Computed values

| Formula | Space group | System | Functional | Calculated E_g [eV] | experimental value |
|---|---|---|---|---|---|
| hexagonal ZrCo6Ge6 | P6/mmm, No. 191 | [0001], [1-100] shear strain component = +6.75% | PW91 | 0.00 | - |
| GaN | - | - | PBE0 | 3.65 | band gap = 3.51 eV (wurtzite, 2 K) |
| Sn | Imma | -3% biaxial strain in the (001) plane | DFT-PBEsol | 0.00 | unstrained Sn (α, Fd-3m): band gap = 0.0 eV (300 K) |
| tetragonal Na2Mg2CS | P4mm, No. 99 | (001) in-plane biaxial strain of -0.75% | HSE06@PBE | 1.47 | - |